First-principles data

| Formula | Space group | System | measured | Method | Remark | Magnetization M [μB per atom] |
|---|---|---|---|---|---|---|
| spinel LiV2O4 | - | under biaxial strain of +1.5% in the (001) plane, other dimensions fixed | - | r2SCAN | - | 0.43 |
| Mn3S4 | Fd-3m | +1.2% biaxial strain in the (111) plane | - | PBE | - | 0.43 |
| Fe5B2Si | I4/mcm, no. 140 | - | saturation moment per atom 1.133 μB (tetragonal Cr5B3 type, ceramic, 5 K, SQUID magnetometry) | AM05 | - | 1.10 |
| B2 TiAu | Pm-3m | - | - | LDA | - | 0.00 |
| CoNi4Pd5 | P-6m2, no. 187 | in the unit cell of CoNi4Cu5 | - | r2SCAN | - | 0.62 |
| cubic perovskite potassium trifluoromanganate | - | magnetic moments reversed on every other (001) plane | - | PBEsol | - | 0.00 |
| EuCdZnP2 | P3m1, no. 156 | - | - | PBEsol | - | 1.40 |
| CuAuO2 | R-3m | at 8 GPa | - | r2SCAN | - | 0.41 |
| trirutile Cr2TeO6 | - | - | - | PW91 | not the ground state | 0.64 |
| CrMn2S3 | C2/m | - | - | r2SCAN | - | 0.17 |
| TiReS4 | P-6m2, no. 187 | in the unit cell of WReS4 | - | PBE | - | 0.10 |
| Fe2RhCo | P4/mmm, no. 123 | [100], [001] shear strain component = +3.38% | - | PBE | - | 2.14 |
| Ag2TiCrO4 | Imma, no. 74 | - | - | r2SCAN | - | 0.00 |
| VMoNbO6 | Cm, no. 8 | - | - | PBE | - | 0.44 |
| Fe2CoCu | P2/m, no. 10 | +1.2% isotropic strain within the (001) plane | - | LDA (VWN) | - | 1.65 |
| KNaNiF4 | I4mm, no. 107 | under uniaxial strain of +1% in the [110] direction | - | PBEsol | - | 0.29 |
| MgCoGeO4 | Imma, no. 74 | +1% isotropic strain within the (010) plane | - | HSE06 | - | 0.00 |
| Ti3VO8 | C222, no. 21 | uniaxial [100] strain of -3%, laterally clamped | - | PBE | - | 0.08 |
| InBiCr2O6 | R3, no. 146 | - | - | PBE | - | 0.60 |
| CuAl2-type chromium diantimonide | - | moments aligned ferromagnetically | CrSb2 (I4/mcm): saturation moment per atom 0.4 μB (saturation moment) | rSCAN | - | 0.78 |
| ZnFeGa4O8 | F-43m, no. 216 | under 9 GPa | - | PBEsol | - | 0.29 |
| Co2Ir2NiCu3 | P1, no. 1 | -0.8% isotropic strain within the (001) plane | - | PBE | - | 0.55 |
| IrMn | P4/mmm, no. 123 | - | - | LAK | doubtful | 1.53 |
| CrFeCl4 | Cm, no. 8 | +2.4% isotropic strain within the (001) plane | - | rev-vdW-DF2 | - | 1.31 |
| K2NiS2O6 | R-3m, no. 166 | - | - | r2SCAN | - | 0.00 |
| Ta5Cr3Al2C6 | P3m1, no. 156 | - | - | PBEsol | - | 0.29 |
| diiron trioxide | R-3c, no. 167 | under uniaxial strain of +1% in the [11-20] direction | unstrained Fe2O3 (α (hematite), R-3c): saturation moment per atom 0.002 μB (in a saturating field, along perpendicular to [111], weak ferromagnetic moment of canted antiferromagnet) | PBE | - | 0.40 |
| Ta3FeAl2B | Fd-3m, no. 227 | - | - | PBE | - | 0.00 |
| FeCoB | Ima2, no. 46 | - | - | PBEsol | - | 0.97 |
| nickel | - | under 6 GPa | Ni (fcc, Fm-3m) at ambient pressure: saturation moment per atom 0.61 μB | PBEsol | - | 0.62 |
| double perovskite Ba2LaIrO6 | R-3, no. 148 | under biaxial strain of +2.4% in the (0001) plane, other dimensions fixed | - | revPBE | - | 0.20 |
| Hf3Co3GeSi2 | P-6, no. 174 | - | - | rVV10 | - | 0.08 |